With r2SCAN meta-GGA, we obtain for tricobalt boride (Co3B) in Pnma (remark: In frozen waves, with the same functional and other k-points, the mode nearest to the one at 370i cm⁻¹ lies at 170i, so that frequency is doubtful; In frozen waves, with the same functional and other k-points, the mode nearest to the one at 61 cm⁻¹ lies at 76, so that frequency is doubtful) a B of 241 GPa.
With r2SCAN meta-GGA, we obtain for scandium vanadate (ScVO4) in P21/c (remark: has imaginary modes; without LO-TO splitting) a highest phonon wavenumber at q = 0 (without LO–TO splitting) of 807 cm-1. Measurements on ScVO4 (I41/a) find a highest zone-centre phonon of 826.1 cm⁻¹ (powder, Raman).
With r2SCAN meta-GGA, we obtain for half-Heusler TiIrSb (calculated at 600 K) a force from third-order IFCs as % of that from second-order IFCs at classical thermal displacements of 19, a four-phonon percentage of the total scattering rate of heat-carrying phonons of 7 and a Wigner coherence term as a percentage of total κL of 1.
Calculations on CeTeCl in P4/nmm (at 300 K) with r2SCAN+rVV10 yield a phonon thermal conductivity of 3.9 W/m-K, a κL (isotopically pure) of 4.0 W/m-K, a κL at 100 nm grain size of 3.1 W/m-K, a lattice thermal diffusivity (D_lat) of 2.7 mm²/s, a volumetric heat capacity at constant volume of 1.44 MJ/(m³ K) and an anharmonic linewidth/frequency (heat-capacity-weighted, %) of 1.8.
Calculations on Zn3InAlO6 in R3m (at 300 K) with r2SCAN meta-GGA yield a 50% quantile of the κL-weighted phonon frequency distribution of 68 cm-1 and a 90% quantile of the κL-weighted phonon frequency distribution of 170 cm-1.
Calculations on orthorhombic barium fluoride in Pnma with HSE06 hybrid DFT yield an optical dielectric constant of 2.38, a refractive index (RI) of 1.54, a refractive index anisotropy (Δn) of 0.004, a sub-bandgap reflectance of 0.046 and an electronic part of the polarisability (αel) of 4.03 Å³ per formula unit. Experimentally, BaF2 (Pnma) has a refractive index of 1.518 (at 589 nm, 9-coordinate polymorph). Experimentally, BaF2 (fluorite, Fm-3m) has an electronic permittivity of 2.17 (298 K).
With r2SCAN with spin–orbit coupling, we obtain for hole transport in Na2La2Ti3O10 in I4/mmm a Seebeck coefficient at room temperature and a carrier concentration of 1e+18 cm⁻³ of 772 μV/K, a Seebeck coefficient at room temperature and a carrier concentration of 1e+19 cm⁻³ of 573 μV/K, a Seebeck coefficient at room temperature and a carrier concentration of 1e+20 cm⁻³ of 377 μV/K and a Seebeck coefficient at room temperature and a carrier concentration of 1e+21 cm⁻³ of 189 μV/K.
With HSE06 hybrid DFT, we obtain for V2O2F3 in P-1 an optical dielectric constant of 4.30, a refractive index (RI) of 2.07, a refractive index anisotropy (Δn) of 0.377, a sub-bandgap reflectance of 0.122 and an electronic part of the polarisability (αel) of 9.45 Å³ per formula unit.
Calculations on holmium oxysulfide (Ho2O2S) in P-3m1 (calculated at 600 K) with r2SCAN meta-GGA yield an upper cut-off frequency enclosing 50% of the integrated spectral thermal conductivity κ(ω) for 100 nm grains of 87 cm-1 and an upper cut-off frequency enclosing 90% of the integrated spectral thermal conductivity κ(ω) for 100 nm grains of 181 cm-1.
Calculations on hole transport in SrCa3Te4 in Cmmm with r2SCAN with spin–orbit coupling yield a Seebeck coefficient at room temperature and a carrier concentration of 1e+18 cm⁻³ of 451 μV/K, a Seebeck coefficient at room temperature and a carrier concentration of 1e+19 cm⁻³ of 258 μV/K, a Seebeck coefficient at room temperature and a carrier concentration of 1e+20 cm⁻³ of 96 μV/K and a Seebeck coefficient at room temperature and a carrier concentration of 1e+21 cm⁻³ of 26 μV/K.
With r2SCAN+rVV10, we obtain for Sr6Sb2AsP in P21/c (calculated at 300 K) a median free path of the heat carriers of 2.8 nm, a median group speed of heat-conducting phonon modes of 1.2 km s⁻¹ and a median τ of heat-carrying phonons of 2.7 ps.
Calculations on the O 1s level in samarium aluminate perovskite with HSE06 hybrid DFT yield a core-level binding energy referenced to the VBM of 526.61 eV.
With r2SCAN with spin–orbit coupling, we obtain for InGaAs2 in I-42d (remark: The undoped crystal's own electrons and holes change the coefficient by 10 μV/K or more up to 10¹⁸ per cm³ at 600 K and up to 10¹⁹ at 900 K, and the second set's often at heavier doping and lower temperature too. Those values, of which some even have their sign reversed, hang on the gap, and on giving electrons and holes the same relaxation time. r2SCAN usually makes a gap too narrow. HSE06 gives these bands a gap of 0.80 eV) an intrinsic electrical conductivity in the a direction divided by the relaxation time at room temperature of 0.00024 ×10¹⁸ per Ω m s, an intrinsic electrical conductivity in the a direction divided by the relaxation time at 600 K of 0.044 ×10¹⁸ per Ω m s, an intrinsic electrical conductivity in the a direction divided by the relaxation time at 900 K of 0.30 ×10¹⁸ per Ω m s, a ratio of c-axis electrical conductivity to relaxation time at room temperature without doping of 0.00024 ×10¹⁸ per Ω m s, a ratio of c-axis electrical conductivity to relaxation time at 600 K without doping of 0.045 ×10¹⁸ per Ω m s and a ratio of c-axis electrical conductivity to relaxation time at 900 K without doping of 0.31 ×10¹⁸ per Ω m s.
With r2SCAN+rVV10, we obtain for CuCd2GaTe4 in I-42m (remark: without LO-TO splitting) a highest phonon wavenumber at q = 0 (without LO–TO splitting) of 195 cm-1.
Calculations on Ni2Pt3O8 in C2/m with r2SCAN+U and HSE06 yield a frequency of the strongest IR mode of 567 cm-1, an intensity of the strongest infrared line of 1039 km/mol, a total integrated IR intensity of 5818 km/mol and a highest LO frequency of the IR-active modes of 698 cm-1.
Calculations on inverse perovskite Sc3InN with r2SCAN meta-GGA yield a maximum phonon energy of 61 meV.
Calculations on Ba3Ta2O7 in I4/mmm with r2SCAN meta-GGA yield a phonon free energy Fph(50 K) of 52 meV atom⁻¹, a phonon free energy Fph(100 K) of 50 meV atom⁻¹, a phonon free energy Fph(200 K) of 37 meV atom⁻¹, a phonon free energy Fph(298 K) of 15 meV atom⁻¹, a phonon free energy Fph(600 K) of -89 meV atom⁻¹ and a phonon free energy Fph(1000 K) of -285 meV atom⁻¹.
Calculations on Ca2MgP2 in Cmc21 (calculated at 600 K) with r2SCAN meta-GGA yield an upper cut-off frequency enclosing 50% of the integrated spectral thermal conductivity κ(ω) for 100 nm grains of 74 cm-1 and an upper cut-off frequency enclosing 90% of the integrated spectral thermal conductivity κ(ω) for 100 nm grains of 215 cm-1.
Calculations on fergusonite lanthanum niobate with r2SCAN meta-GGA yield a highest lattice vibrational frequency of 827 cm-1, a highest longitudinal-optic mode frequency at the Brillouin zone centre of 827 cm-1, a mean phonon frequency of 340 cm-1, a θD (from mean phonon frequency) of 653 K, a width of the largest phonon bandgap of 97 cm-1 and a ZPVE of 63.3 meV atom⁻¹.
Calculations on YZnSbO in P4/nmm with r2SCAN meta-GGA yield an optical dielectric constant of 10.6, an ε0 − ε∞ of 16.1, a refractive index (RI) of 3.25, a refractive index anisotropy (Δn) of 0.503, a sub-bandgap reflectance of 0.281 and an electronic part of the polarisability (αel) of 14.2 Å³ per formula unit.
With HSE06 with spin–orbit coupling, we obtain for hole transport in tellurium dioxide (TeO2) in P-1 a Seebeck coefficient at 900 K and a carrier concentration of 1e+18 cm⁻³ of 777 μV/K, a Seebeck coefficient at 900 K and a carrier concentration of 1e+19 cm⁻³ of 579 μV/K, a Seebeck coefficient at 900 K and a carrier concentration of 1e+20 cm⁻³ of 380 μV/K and a Seebeck coefficient at 900 K and a carrier concentration of 1e+21 cm⁻³ of 177 μV/K.
With r2SCAN with spin–orbit coupling, we obtain for free carriers (electrons) in lithium hafnate (Li2HfO3) in C2/c a peak relaxation-time-normalized power factor at room temperature with S at least 100 μV K⁻¹ in absolute value of 5.5 ×10¹⁰ W/(m K² s).
With r2SCAN with spin–orbit coupling, we obtain for holes in Cu2CdSnTe2S2 in Fmm2 (remark: The undoped crystal's own electrons and holes change the coefficient by 10 μV/K or more up to 10¹⁹ per cm³ at 300 K, up to 10²⁰ at 600 K and up to 10²⁰ at 900 K, and the second set's often at heavier doping and lower temperature too. Those values, of which some even have their sign reversed, hang on the gap, and on giving electrons and holes the same relaxation time. r2SCAN usually makes a gap too narrow. HSE06 gives these bands a gap of 0.53 eV) a Seebeck coefficient at 600 K and a carrier concentration of 1e+18 cm⁻³ of -55 μV/K, a Seebeck coefficient at 600 K and a carrier concentration of 1e+19 cm⁻³ of 22 μV/K, a Seebeck coefficient at 600 K and a carrier concentration of 1e+20 cm⁻³ of 200 μV/K and a Seebeck coefficient at 600 K and a carrier concentration of 1e+21 cm⁻³ of 107 μV/K.
With r2SCAN meta-GGA, we obtain for BaGe(AsO4)2 in C2/m a Ba rms displacement from equilibrium along a, ⟨u_a²⟩^(1/2), at 298 K of 0.110 Å, an rms displacement u_rms of Ba along [010] at T = 298 K of 0.127 Å, a √⟨u_c²⟩ of Ba at 298 K of 0.083 Å, a Ge rms displacement from equilibrium along a, ⟨u_a²⟩^(1/2), at 298 K of 0.074 Å, an rms displacement u_rms of Ge along [010] at T = 298 K of 0.063 Å and a √⟨u_c²⟩ of Ge at 298 K of 0.076 Å.
With r2SCAN with spin–orbit coupling, we obtain for free carriers (electrons) in BaHf(PO4)2 in C2/m a Seebeck coefficient at room temperature and a carrier concentration of 1e+18 cm⁻³ of -598 μV/K, a Seebeck coefficient at room temperature and a carrier concentration of 1e+19 cm⁻³ of -402 μV/K, a Seebeck coefficient at room temperature and a carrier concentration of 1e+20 cm⁻³ of -225 μV/K and a Seebeck coefficient at room temperature and a carrier concentration of 1e+21 cm⁻³ of -89 μV/K.
Calculations on hole transport in hexagonal elpasolite Cs2NaAlF6 in R-3m with r2SCAN with spin–orbit coupling (remark: The holes are so heavy that they may hop rather than move in bands, which the calculation assumes) yield a Seebeck coefficient at room temperature and a carrier concentration of 1e+18 cm⁻³ of 797 μV/K, a Seebeck coefficient at room temperature and a carrier concentration of 1e+19 cm⁻³ of 598 μV/K, a Seebeck coefficient at room temperature and a carrier concentration of 1e+20 cm⁻³ of 400 μV/K and a Seebeck coefficient at room temperature and a carrier concentration of 1e+21 cm⁻³ of 200 μV/K.
With r2SCAN meta-GGA, we obtain for Rb2O2H2SeCl4 in Cmc21 (remark: signs depend on the cell's orientation) a r51 (ionic) of 4.69 pm/V, a r42 (ionic) of 3.01 pm/V, a r33 (ionic) of -0.86 pm/V, a r23 (ionic) of -0.98 pm/V and a r13 (ionic) of -0.46 pm/V.
Calculations on Sc4ZrN5 in Immm with r2SCAN meta-GGA yield an ωp of 4.2 eV, an RMS Fermi speed of 0.76 ×10⁶ m/s, a density of states at the Fermi level for both spins of 0.14 per eV per atom, an electron–phonon coupling constant λ of 0.29, a transport electron-phonon coupling constant of 0.34 and a λtr-weighted median phonon energy of 55 meV.
With r2SCAN meta-GGA, we obtain for AgNb(PO4)2 in C2/m (remark: without LO-TO splitting) a highest phonon wavenumber at q = 0 (without LO–TO splitting) of 1256 cm-1.
With HSE06 with spin–orbit coupling, we obtain for electrons in Rb2CaH4 in I4/mmm a maximum S²σ/τ at room temperature of 17 ×10¹⁰ W/(m K² s), a maximum S²σ/τ at 600 K of 34 ×10¹⁰ W/(m K² s) and a maximum S²σ/τ at 900 K of 54 ×10¹⁰ W/(m K² s).
Calculations on Bi2GeSe4 in R-3m with r2SCAN+rVV10 and r2SCAN yield an electron Fröhlich parameter αe of 0.742, a polaron binding energy for electrons of 11 meV, an electron polaron mass of 0.20 m₀, a Fröhlich α (holes) of 0.857, a binding energy E_pol of a hole polaron of 14 meV and a polaron effective mass mp* (holes) of 0.31 m₀.
With r2SCAN+rVV10, we obtain for indium(III) selenide (In2Se3) in Imm2 a relative change in cell parameter a (%) for a relative volume change of 1% of 0.25, a percent change in lattice parameter b per 1% change in volume of 0.29 and a percentage lattice strain Δc/c at 1% volume dilatation of 0.46.